| formula | space group | case | measured | theory | remark | result |
|---|---|---|---|---|---|---|
| CsFePO4 | Pna2_1, #33 | - | - | PBE+U | - | average volume per atom 18.1 Å^3/atom |
| lithium metaphosphate | R3m, #160 | - | LiPO3 (phase not stated): density 2.461 g/cm³ | PBE+D3(BJ) | - | crystallographic density Dx 1.832 g/cc; nearest-neighbor distance averaged over all atoms 1.563 Å; cell length a 5.615 Å; mean bond length between the P site and its 3 nearest neighbours 1.487 Å |
| Pb2ZrTiO6 | P4mm | - | - | LAK | - | formation enthalpy -2.75 eV atom⁻¹ |
| BaSr2Ti3O9 | P-3m1, #164 | +2.25% biaxial (0001) strain at constant perpendicular cell length | - | DFT-PBEsol | - | wavenumber of the lowest-lying optical phonon at the Brillouin zone centre (negative if imaginary) -201.8 cm⁻¹; ⟨ε∞⟩ 6.601; long-wavelength refractive index n∞ averaged over polarisation directions 2.569 |
| MnGa4 | Im-3m, #229 | - | a = 5.596 Å (cubic PtHg4 type, 300 K, powder X-ray diffraction) | DFT-PBE | - | cell length a 5.602 Å; crystallographic density Dx 6.306 g/cc; nearest-neighbor distance averaged over all atoms 2.426 Å |
| InGa2AlO6 | Cm | at 3 GPa | - | DFT (LDA) | - | computed bandgap energy 1.68 eV |
| trigonal Te | P3121 | - | volume 33.77 Å³/atom (diffraction) | PBE+D4 | - | average volume per atom 32.6 Å^3/atom |
| Ag2CuAl | P4/mmm | - | - | PBE+D3(BJ) | doubtful: it includes the strain energy of another functional's geometry | formation enthalpy -0.04 eV atom⁻¹ |
| V3AlC2 | P6_3/mmc, #194 | - | - | MACE-MPA-0 (machine-learned potential) | - | VRH shear modulus G 131.6 GPa; modulus of elasticity (Hill average) 331.9 GPa; C11 389.1 GPa; C12 140.3 GPa; C13 158.2 GPa; C33 392.9 GPa |
| Hf5NbN6 | C2/m, #12 | - | - | DFT-PBEsol | - | cell length a 9.998 Å; b 4.474 Å; lattice parameter c 6.332 Å; crystallographic density Dx 13.22 g/cc; nearest-neighbor distance averaged over all atoms 2.216 Å; interaxial angle β in the conventional cell 108.5 ° |
| La2BiAl3O9 | Cmmm, #65 | - | - | DFT-PBE | - | average volume per atom 11.0 Å^3/atom |
| SnSiO4 | P21 | at 1.5 GPa | - | DFT-PBE | - | cell length a 5.266 Å; b 4.287 Å; lattice parameter c 7.766 Å; crystallographic density Dx 3.994 g/cc; nearest-neighbor distance averaged over all atoms 1.751 Å; shortest Si nearest-neighbour distance 1.627 Å |
| TiSnTaS6 | - | 2D form | - | DFT (LDA) | doubtful | E_vac − EF 5.79 eV |
| Ba2TiPbO6 | Fm-3m | - | - | SevenNet-l3i5 (machine-learned potential) | - | average volume per atom 14.7 Å^3/atom |
| MgZnO2 | R-3m | - | - | DFT-PBEsol | - | K0 171 GPa |
| Li3La | Fm-3m, #225 | - | - | PET-MAD-S 1.6 (machine-learned potential) | - | average volume per atom 25.4 Å^3/atom |
| antimony tritelluride | R-3m, #166 | +0.75% strain applied along the [11-20] axis | - | PBE+D3(BJ) | - | strain energy 0.273 meV atom⁻¹; uniaxial tensile stress (negative in compression) 0.375 GPa |
| Hf2Ge | I4/mcm, #140 | - | - | DFT-r2SCAN | - | electronic density of states near the Fermi level (within about 0.2 eV) 0.322 states/eV per atom |
| KThCuS3 | Cmcm, #63 | - | - | DFT-PBEsol | without LO-TO splitting | maximum zone-center phonon frequency (no LO-TO splitting) 334 cm⁻¹ |
| CdZn6Se3Te4 | R3m, #160 | - | - | Stillinger-Weber (force field) | without LO-TO splitting | maximum zone-center phonon frequency (no LO-TO splitting) 316 cm⁻¹ |
| ordered Ge0.125Si0.875C | Pm, #6 | in the unit cell of SnSi7C8 | - | DFT-PBEsol | - | directional harmonic mean hole mass ⟨1/mh*⟩⁻¹ 0.639 m₀ |
| RuCoIrSi6 | I4mm | - | - | MACE-MPA-0 (machine-learned potential) | - | formation enthalpy -0.42 eV atom⁻¹ |
| Cd4SeSTe2 | Pm, #6 | - | - | DFT-PBE | doubtful: the gap is so narrow that the bands may be crossed or inverted | computed minimum direct band gap 0.143 eV |
| AgBiVO4 | P4_322, #95 | - | - | PBE+U | - | largest atomic spin magnetic moment 1.010 μB |